Computed values

Task: estimate the HISS result for a Te substitutional on Se (next to 1 Y) in Ba2YInSe5 in No. 4 (1 out of 20).
Answer: calculated widest gap near the Fermi level 2.203 eV and calculated gap between filled and empty levels 2.203 eV
In the lab, undoped Ba2YInSe5 (Cmc21) shows a band gap of 2.31 eV (powder, diffuse reflectance).

Task: estimate the DFT-HSE06 result for Al6P5Sb in P3m1.
Answer: calculated widest gap near the Fermi level 0.495 eV and calculated gap between filled and empty levels 0.495 eV

Q: What does DFT-PBEsol give for a Se substitutional on F (site 1 of 3) in monoclinic sodium hexafluoroscandate (1 out of 24)?
A: The calculated widest gap near the Fermi level is 3.578 eV and the calculated gap between filled and empty levels is 0.562 eV.

Task: estimate the r2SCAN+D3(BJ)+SOC result for a Sb substitutional on Te (site 5 of 6) in Cd5ZnTe6 in No. 6 (1 out of 12).
Answer: calculated widest gap near the Fermi level 0.829 eV and calculated gap between filled and empty levels 0.000 eV